When MgCoMn2B (P4/mmm) is calculated with PET-OMat-S (machine-learned potential), the cell volume per atom is 12.6 Å^3/atom.
When KCNS (Pbcm) (+2% uniaxial strain along [100]) is calculated with PBEsol, the cell volume per atom is 20.7 Å^3/atom. In the lab, unstrained KCNS (Pbcm) shows a volume of 20.93 Å³/atom (diffraction).
When LaCu3O4 (Pm-3n) (at 4 GPa) is calculated with MACE-MPA-0 (machine-learned potential), the cell volume per atom is 11.9 Å^3/atom.
When Sn3Te4 (C2/m) (at 4.5 GPa) is calculated with TM, the cell volume per atom is 28.7 Å^3/atom.
We ran PBEsol on VCo2 (Immm) and found that its cell volume per atom is 10.9 Å^3/atom.
We ran r2SCAN+rVV10 on ZrSn3S7Te (P3m1) (+1.6% uniaxial strain along [1-100]) and found that its cell volume per atom is 24.4 Å^3/atom.
We ran WC on BeZnTe2 (P-4m2) (+1.5% biaxial strain in the (001) plane) and found that its cell volume per atom is 25.2 Å^3/atom.
When Pb3ZnSe3Te (Pmm2) is calculated with MACE-MPA-0 (machine-learned potential), the cell volume per atom is 37.5 Å^3/atom.
When alpha-O (-1% uniaxial strain along [010]) is calculated with rVV10 (remark: doubtful: two programs disagree under rVV10), the cell volume per atom is 17.2 Å^3/atom.
We ran PBEsol on HfGe2SiO8 (Pmmn) and found that its cell volume per atom is 9.9 Å^3/atom.
When WIr5Pd2 (Fmmm) is calculated with PBEsol, the cell volume per atom is 14.3 Å^3/atom.
When TiSi2-type TiGe2 (-0.5% biaxial strain in the (010) plane) is calculated with PET-OMAD-S (machine-learned potential), the cell volume per atom is 15.4 Å^3/atom. When unstrained TiGe2 (Fddd) is measured, the volume is 15.97 Å³/atom (diffraction).
We ran EAM (force field) on MgZr2Pt9 (P4/mmm) (+1% biaxial strain in the (110) plane) and found that its cell volume per atom is 16.9 Å^3/atom.
We ran r2SCAN on Sc5PdSn4 (P4/mmm) and found that its cell volume per atom is 21.8 Å^3/atom.
When LaFe12 (I4/mmm) is calculated with r2SCAN, the cell volume per atom is 13.7 Å^3/atom.
We ran r2SCAN+rVV10 on Re2Se3Te (P3m1) and found that its cell volume per atom is 22.0 Å^3/atom.
We ran PET-MAD-S 1.6 (machine-learned potential) on GaAl2B2As5 (R3m) and found that its cell volume per atom is 19.1 Å^3/atom.
We ran PET-OMat-S (machine-learned potential) on Zr3Ti3Sn2Ge (P-62m) and found that its cell volume per atom is 20.2 Å^3/atom.
We ran r2SCAN on B2Al5As4Bi3 (R3m) and found that its cell volume per atom is 23.8 Å^3/atom.
We ran GAM on Hf2V3Cu (R-3m) and found that its cell volume per atom is 16.2 Å^3/atom.
When K2NiF4-type Ca2GeO4 (I4/mmm) (+1.5% biaxial strain in the (001) plane) is calculated with HSE06, the cell volume per atom is 11.9 Å^3/atom. Experimentally, unstrained Ca2GeO4 (Pnma) has a volume of 14.46 Å³/atom (295 K, diffraction).
When Ti3IrCo2 (P-3m1) (+2% uniaxial strain along [1-100]) is calculated with MACE-MPA-0 (machine-learned potential), the cell volume per atom is 14.0 Å^3/atom.
We ran r2SCAN on La2Rh4FeP3 (P-4m2) and found that its cell volume per atom is 17.0 Å^3/atom.
We ran PBEsol on orthorhombic RuB2 and found that its cell volume per atom is 8.8 Å^3/atom. As measured, it has a volume of 8.97 Å³/atom (diffraction).
We ran HSE06 on Cs2Na2HfS4 (C222) and found that its cell volume per atom is 34.9 Å^3/atom.
When SnCd3STe3 (P3m1) (-0.8% biaxial strain in the (11-20) plane) is calculated with MS0, the cell volume per atom is 33.4 Å^3/atom.
We ran PBEsol on Pt2CoAl3 (P4/mmm) and found that its cell volume per atom is 13.3 Å^3/atom.
When Ta4CrW3N4 (I4mm) (+3% biaxial strain in the (001) plane) is calculated with MACE-MPA-0 (machine-learned potential), the cell volume per atom is 12.5 Å^3/atom.
When Pb5SnSe3S3 (P4/mmm) is calculated with LDA, the cell volume per atom is 25.6 Å^3/atom.
We ran LDA on HgBr2 (Cmc21) (remark: doubtful: it relaxed to a cell whose proportions differ from the given one's by over 8%) and found that its cell volume per atom is 27.7 Å^3/atom. Experimentally, HgBr2 (Cmc21) has a volume of 32.73 Å³/atom (diffraction).
We ran r2SCAN on Mg2Cd3ZnO6 (P2/m) (-1.5% uniaxial strain along [010]) and found that its cell volume per atom is 11.8 Å^3/atom.
When CsO2Cl (Cmcm) (-1.5% biaxial strain in the (100) plane) is calculated with PBEsol, the cell volume per atom is 22.4 Å^3/atom.